First-principles data

* SnPbCs₂Cl₆ [#83], -3% uniaxial strain along [110], other dimensions held: DFT (PBEsol) calculated E_gap 1.19 eV
* MgCd4ZnS6 [P3m1], +1.2% biaxial strain in the (10-10) plane: HSE06@PBE calculated E_gap 2.22 eV
* NaNbO3 [R3m], -0.8% uniaxial strain along [0001]: PBE+rVV10L calculated E_gap 2.45 eV [experiment: unstrained NaNbO3 (Pbcm): band gap 3.4 eV (approximate typical value)]
* SnPbSr₂O₆ [#123], at 2.5 GPa: DFT (PBEsol) calculated E_gap 0.00 eV
* Zn₆HgPbS₈ [#156]: DFT (PBE) (remark: doubtful: so small a gap may close between the k-points) calculated E_gap 0.02 eV
* AlAsS₄ [#65], on the lattice of AlVS4: DFT (PBEsol) calculated E_gap 0.00 eV
* GeSi₂O₆ [#5], +1% biaxial strain in the (001) plane: HSE06@PBE calculated E_gap 6.65 eV
* Ga2InN3 [Immm]: TASK calculated E_gap 1.34 eV
* Ni₂CoSi₆ [#164], -1.5% biaxial strain in the (0001) plane: r²SCAN+rVV10 calculated E_gap 0.00 eV
* scandium niobate (ScNbO₄) [#115], at 20 GPa: PBE0 calculated E_gap 3.99 eV [experiment: ScNbO4 (monoclinic wolframite-type, P2/c) at ambient pressure: band gap 4.8 eV (powder, UV-vis diffuse reflectance)]
* Al₃PAsBi [#44]: TPSS calculated E_gap 0.78 eV
* titanium carbide (TiC) [#156]: DFT (PBEsol) (remark: doubtful: the gap is so narrow that the bands may be crossed or inverted) calculated E_gap 0.04 eV
* rhenium ditelluride (ReTe₂) [#194]: HSE06 hybrid DFT calculated E_gap 0.00 eV
* hexagonal Laves phase Mg₂Ca: r²SCAN+D3(BJ) calculated E_gap 0.00 eV
* Sc₂BAlN₄ [#123]: HSE06 hybrid DFT calculated E_gap 1.03 eV
* CrTiHf₂N₄ [#10]: HSEsol calculated E_gap 0.00 eV
* WSiGe [#153], -0.75% uniaxial strain along [0001]: PBE0 (remark: doubtful: the run may have ended in a false, metastable or unconverged electronic or spin state) calculated E_gap 0.00 eV
* Y₂CsCAs [#99]: DFT (PBEsol) calculated E_gap 0.30 eV
* Sn₂Fe₃Ni₃ [#187]: DFT (PBE) calculated E_gap 0.00 eV
* AsF5 [I4/m], +1.6% biaxial strain in the (001) plane, other dimensions held: PBE+D3 (remark: doubtful: it relaxed to a cell whose proportions differ from the given one's by over 8%) calculated E_gap 3.07 eV
* B1 sodium iodide: GW (G0W0@PBE) calculated E_gap 5.85 eV [experiment: band gap 5.9 eV]
* LiH [Fm-3m]: TPSS calculated E_gap 3.46 eV
* ordered Mg₀.₂₅Zn₀.₇₅O [#115]: PBE0+D3(BJ) calculated E_gap 3.65 eV [experiment: Mg0.25Zn0.75O (alloy, wurtzite, P63mc): band gap 3.8 eV (film, 300 K, optical absorption)]
* GeSi2N4 [R3m], +3.6% biaxial strain in the (11-20) plane: DFT (PBE) calculated E_gap 2.13 eV
* TaNb₃As₂Bi₂ [#8]: PBE0 calculated E_gap 0.00 eV
* InSc3O6 [R3]: DFT (PBE) calculated E_gap 3.82 eV
* AlCdAuSc [#216]: DFT (PBEsol) calculated E_gap 0.00 eV
* chromium trioxide (CrO₃) [#40], -3.6% biaxial strain in the (001) plane: vdW-DF2 calculated E_gap 1.84 eV [experiment: unstrained CrO3 (Ama2): optical gap 2.0 eV]
* InKSTe [#25]: r2SCAN meta-GGA calculated E_gap 0.23 eV
* MoWZr [#74], +1% biaxial strain in the (001) plane: vdW-DF-C09 calculated E_gap 0.00 eV
* InGa5P5As [P3m1], +2% uniaxial strain along [0001]: r2SCAN meta-GGA calculated E_gap 1.00 eV
* HfZrGe2O8 [Amm2]: HSE06 hybrid DFT calculated E_gap 2.57 eV